## bcc vanadium, (110) facet, thickness t = 10.5 Å
r²SCAN results
density of states within about 0.2 eV of the Fermi level: 1.537 states/eV per atom

## La2BiO2 (I4/mmm)
GGA-PBEsol results
remark: doubtful
density of states within about 0.4 eV of the Fermi level: 0.159 states/eV per atom

## HfWO5 (No. 6), oxygen-site nitrogen (site 3 of 5), +2% biaxial strain in the (100) plane (indexed on the ordered cell), 5% N doping
GGA-PBE results
lattice constant a: 3.904 Å
lattice constant b: 3.902 Å
lattice constant c: 6.794 Å
mean distance from the doped site to its 2 nearest neighbours: 1.899 Å
change in volume per atom: 0.126 %

## AlIn3Se4, indium-site zinc (site 2 of 3) in a sheet, 1-in-9 replacement
r²SCAN results
work function: 5.6 eV

## SnSiGe2S8 (C2)
PET-OMat-S (machine-learned potential) results
formation energy: -0.4 eV/atom

## rh-indium oxide, (10-11) facet, thickness t = 9.2 Å
AM05 results
surface energy: 1.5 J/m2

## W2SeTe3 (No. 6), tungsten-site niobium (site 2 of 4), 25% Nb doping
rev-vdW-DF2 results
density of states within about 0.4 eV of the Fermi level: 0.365 states/eV per atom

## Cu2As (No. 129), (100) facet, thickness t = 3.7 Å
GGA-PBEsol results
mean distance to the nearest neighbour: 2.427 Å
distance between the film's outermost nuclei: 2.462 Å
shortest distance between two atoms: 2.421 Å

## EuTiO3 (Pm-3m)
GGA-PBEsol results
volume: 12 Å³/atom
expt.: volume 11.91 Å³/atom (diffraction)

## YScAlN3 (C2/c)
GGA-PBE results
hole mass (harmonic mean over directions): 0.403 m_e
shear modulus (Hill average): 100.0 GPa
Young's modulus (Hill average): 253.2 GPa
highest zone-centre vibration of the computed cell: 653.5 cm⁻¹

## FeCoNi2 (No. 47), (110) facet, thickness t = 8.0 Å
PW91 results
density of states within about 0.2 eV of the Fermi level: 0.879 states/eV per atom
spin polarisation near the Fermi level: -65.28 %
largest spin moment on one atom: 2.915 μB

## In5P3As2 (No. 119)
PBE0 results
computed widest gap near the Fermi level: 1.416 eV
computed gap between filled and empty levels: 1.416 eV
expt.: In5P3As2 (alloy, F-43m): band gap 0.93 eV (film, 4 K, photoluminescence)